Computed values

crystal  space group  system  theory  remark  result  measured
Al$_2$S$_2$Se  Immm  -  revM06  -  calculated band gap 3.29 eV  -
Pt$_3$In$_2$Te$_2$  R$\bar{3}$m  -  vdW-DF3-opt1  -  density of states N(E) averaged over approximately E$_F$ ± 0.2 eV 0.395 states/eV per atom  -
InGa$_2$AlAs$_4$  Pmm2  -  evGW0@r²SCAN  -  calculated band gap 1.49 eV  -
In$_3$GaGe$_4$O$_{14}$  R$\bar{3}$m  -  r2SCAN  -  volume 10.3 Å3/atom  -
NbZr$_2$Zn$_3$  P4/mmm  -  r2SCAN  -  density of states N(E) averaged over approximately E$_F$ ± 0.4 eV 0.622 states/eV per atom; highest Γ-point phonon frequency of the simulation cell 235.9 cm-1  -
SnPbSi$_2$O$_8$  P2/m  -  r2SCAN  -  ρ 6.873 g/cm^3; average nearest-neighbor distance 1.841 Å; length of lattice vector a 4.536 Å; b 2.980 Å; lattice parameter c 9.119 Å; lattice parameter β (conventional cell) 91.52 °  -
B2 iron monosilicide  -  -  TPSS  -  volume 10.2 Å3/atom  -
Rb$_2$PdTeSe  Imm2  -  r2SCAN  -  low-frequency dielectric constant 9.6  -
ordered Mg$_{0.5}$Cd$_{0.5}$Te  P$\bar{4}$m2  -1.2% biaxial strain parallel to (001)  r2SCAN  -  (001) out-of-plane strain 1.616 %  -
Ca$_4$PBiCl$_2$  P2/m  -  SevenNet-0+D3(BJ) (machine-learned potential)  -  heat of formation -1.60 eV per atom  -
Na$_2$MgSiS$_4$  I$\bar{4}$2m  -  PBEsol  without LO-TO splitting  highest Γ-point phonon frequency 508 cm-1  -
RbNaZnS$_2$  C2/c  -  r2SCAN  -  average nearest-neighbor distance at the 6-coordinate Rb site 3.445 Å  -
CsMg4PAs2  P4/mmm  -  PBEsol  -  heat of formation -0.66 eV per atom  -
NiAs-type barium oxide  -  -  HSE06  without LO-TO splitting  highest Γ-point phonon frequency 437 cm-1  BaO (Fm-3m): highest zone-centre phonon 146 cm⁻¹ (infrared TO mode)
Na3Ag2AuF6  C2/m  -  r2SCAN  doubtful  directional harmonic mean hole mass ⟨1/m$_h$*⟩⁻¹ 5.451 mₑ  -
La$_2$GaSbTe$_6$  Cm  -  r²SCAN+D3(BJ)  -  ρ 5.577 g/cm^3; average nearest-neighbor distance 2.893 Å; length of lattice vector a 21.79 Å; b 4.395 Å; lattice parameter c 7.728 Å; lattice parameter β (conventional cell) 96.62 °  -